First-principles data

According to LDA, Cl substituting for O in ScOF [P41212] (25% Cl) (remark: doubtful: the moment doesn't fit the electron count, so bands are partly filled on this k-mesh) has a theoretical maximum gap around the Fermi energy of 3.936 eV and a theoretical HOMO-LUMO energy gap ΔE_HL of 0.000 eV.
According to DD-PBE0, an Ag-for-Zr substitution (Ag(Zr)) in S3 Zr1 [No. 11] (12.5% Ag-doped) (remark: doubtful) has a theoretical maximum gap around the Fermi energy of 0.628 eV. Experimentally, undoped S3 Zr1 (P21/m) has a band gap of 1.91 eV.
According to HSEsol, an Al-for-Ga substitution (Al(Ga)) (site 2 of 6) in As1 Ga4 Sb3 [No. 8] (12.5% Al-doped) has a theoretical maximum gap around the Fermi energy of 0.890 eV and a theoretical HOMO-LUMO energy gap ΔE_HL of 0.890 eV. In experiments on undoped GaAs0.25Sb0.75 (alloy, F-43m), the band gap is 0.68 eV (polycrystal, 300 K, optical).
According to HSE06, Cu1 La2 S5 Sb1 [No. 46] has a theoretical maximum gap around the Fermi energy of 2.473 eV and a theoretical HOMO-LUMO energy gap ΔE_HL of 2.473 eV. Experimentally, it has a band gap of 2.06 eV.
At the HISS level, S substituting for Se (3-fold site) in a sheet of HfSe3 (1 in 48) shows a theoretical maximum gap around the Fermi energy of 1.586 eV and a theoretical HOMO-LUMO energy gap ΔE_HL of 1.586 eV.
According to LDA, a neutral Zn-on-Mg antisite (Zn(Mg)) in Mg1 O3 Zn2 [No. 31] (48-atom supercell) has a theoretical maximum gap around the Fermi energy of 1.070 eV and a theoretical HOMO-LUMO energy gap ΔE_HL of 1.070 eV. In experiments on Mg1 O3 Zn2 (alloy, P63mc), the band gap is 3.99 eV (film, optical transmission).
At the r2SCANh level, Hf1 O4 Sn1 [No. 47] shows a theoretical maximum gap around the Fermi energy of 3.636 eV and a theoretical HOMO-LUMO energy gap ΔE_HL of 3.636 eV.
At the r2SCAN level, a Sn-for-vanadium substitution (Sn(V)) in α-Cu3V2O8 (1 out of 4) shows a theoretical maximum gap around the Fermi energy of 0.612 eV and a theoretical HOMO-LUMO energy gap ΔE_HL of 0.258 eV. Measurements on undoped Cu3V2O8 (P-1) find a band gap of 2.18 eV (powder, diffuse reflectance).
According to HSE06, I substituting for Te (next to 2 Cd, 1 Hg and 1 Zn) in CdHgZn2Te4 [Pm] (1 in 16) has a theoretical maximum gap around the Fermi energy of 1.147 eV and a theoretical HOMO-LUMO energy gap ΔE_HL of 0.000 eV.
At the HSE06 level, a neutral Cr vacancy in MnCr2S4 [P-1] (28-atom cell) (remark: doubtful: the moment doesn't fit the electron count, so bands are partly filled on this k-mesh) shows a theoretical maximum gap around the Fermi energy of 0.770 eV, a theoretical HOMO-LUMO energy gap ΔE_HL of 0.000 eV, a total spin moment per cell of 2.25 Bohr magnetons and a max. atomic spin moment m_s of 4.132 Bohr magnetons.
At the CAM-B3LYP level, a neutral Zn vacancy (V(Zn)) (next to 1 As and 3 Br) in As1 Br2 I1 Zn3 [No. 6] (28-atom supercell) (remark: doubtful: the moment doesn't fit the electron count, so bands are partly filled on this k-mesh) shows a theoretical maximum gap around the Fermi energy of 2.501 eV, a theoretical HOMO-LUMO energy gap ΔE_HL of 0.000 eV, a total spin moment per cell of 1.25 Bohr magnetons and a max. atomic spin moment m_s of 0.444 Bohr magnetons.
According to PBEsol, a neutral Ga vacancy (site 2 of 3) in Ga5AlN6 [Pmm2] (48-atom cell) has a theoretical maximum gap around the Fermi energy of 1.413 eV and a theoretical HOMO-LUMO energy gap ΔE_HL of 0.265 eV.
At the DSH level, S1 Se4 Sr5 [No. 139] shows a theoretical maximum gap around the Fermi energy of 3.840 eV and a theoretical HOMO-LUMO energy gap ΔE_HL of 3.840 eV.
At the HSE06 level, Ba5 Bi2 O1 Se1 [No. 123] shows a theoretical maximum gap around the Fermi energy of 1.066 eV and a theoretical HOMO-LUMO energy gap ΔE_HL of 1.066 eV.
According to DD-RSH-CAM, PbTiO3 [P21/m] has a theoretical maximum gap around the Fermi energy of 4.772 eV and a theoretical HOMO-LUMO energy gap ΔE_HL of 4.772 eV.
At the HSE06 level, a neutral Au vacancy in Rb3K2AuBi2 [R-3m] (32-atom cell) (remark: doubtful) shows a theoretical maximum gap around the Fermi energy of 0.467 eV and a theoretical HOMO-LUMO energy gap ΔE_HL of 0.467 eV.